First-principles data

| Crystal | Space group | Method | Result | measured |
|---|---|---|---|---|
| Na2MnOsO6 | I4/m | r²SCAN+U | D(E_F) with spin-orbit interaction 0.29 per eV per atom | - |
| Pt2Ga2Bi | I4/mmm | DFT-r2SCAN | formation enthalpy -0.45 eV per atom | - |
| Fe3V2Sb(PO4)6 | R3 | r²SCAN+U | Sb 5p orbital occupancy per atom 1.1; DOS-weighted average of E − E_VBM over occupied Sb 5p states -9.24 eV; P 3p orbital occupancy per atom 1.0; DOS-weighted average of E − E_VBM over occupied P 3p states -7.30 eV; O 2p orbital occupancy per atom 5.0; DOS-weighted average of E − E_VBM over occupied O 2p states -5.11 eV | - |
| Ti8NiAg3 | P4/mmm | DFT-r2SCAN | NN Ti–Ni separation 2.60 Å; first-neighbor distance r(Ti–Ti) 2.79 Å; NN Ti–Ag separation 2.90 Å | - |
| ScAl2Ge | P4/mmm | DFT-r2SCAN | Sc 3d orbital occupancy per atom 2.2; band center ε_3d − E_F of occupied Sc states -2.47 eV; Al 3p orbital occupancy per atom 2.1; band center ε_3p − E_F of occupied Al states -4.07 eV; Ge 4s orbital occupancy per atom 1.4; band center ε_4s − E_F of occupied Ge states -8.58 eV | - |
| CePd2Al | Pnma | DFT-r2SCAN | density of states at the Fermi level 0.67 per eV per atom | - |
| SrAg2PbBr6 | R-3 | r²SCAN+rVV10 | hole effective mass in the ab plane 2.4 m0; effective hole mass along the crystallographic c axis 2.9 m0 | - |
| Zr3Ag5 | P4/mmm | DFT-r2SCAN | G-modulus 34.8 GPa; Young modulus 93.8 GPa; Poisson's ratio 0.35; density 8.66 g/cm^3; K 102 GPa; elastic anisotropy index Aᵁ 3.0 | - |
| Ba2SiSe4 | P2_1/m | r²SCAN+rVV10 shifted to the HSE06 gap | energy at which direct absorption first reaches 1 per micrometre 3.30 eV; calculated optical absorption onset relative to E_g 0.04 eV; energy at which direct absorption first reaches 10 per micrometre 3.99 eV; direct absorption coefficient at 589 nm 0.00 per μm; photovoltaic efficiency limit of a 0.5 μm film from direct optical transitions 1.9 % | - |
| K3AgO2 | Pnnm | DFT-r2SCAN | volume per atom 22.2 Å³/atom | K3AgO2 (P212121): volume = 21.24 Å³/atom (diffraction) |
| MgVZn6 | P4/mmm | DFT-r2SCAN | volume per atom 14.8 Å³/atom | - |
| BaLaNiO4 | I4mm | DFT-r2SCAN | average nickel spin moment with its induced spin polarisation included 1 Bohr magnetons | - |
| CsAs4O6Br | P6/mmm | r²SCAN + spin-orbit coupling | valence-band spin-splitting energy 0.00 meV; VB spin-splitting coefficient α 0.00 eV Å; conduction band spin-splitting energy 0.00 meV; spin-splitting strength α in the conduction band 0.00 eV Å | - |
| Cs2Pb2Br5F | Amm2 | r²SCAN+rVV10 | volume per atom 35.8 Å³/atom | - |
| cubic titanium disulphide | Fd-3m | DFT-r2SCAN | C11 86.7 GPa; C12 37.5 GPa; C44 42.8 GPa | - |
| KTlCaCl4 | I4mm | r²SCAN shifted to the HSE06 gap + spin-orbit coupling | static refractive index n(0) 1.73; ion-clamped dielectric constant 2.98; refractive index at 589 nm 1.76; Δn (long-wavelength limit) 0.046; birefringence at a wavelength of 589 nm 0.050; Abbe value 28 | - |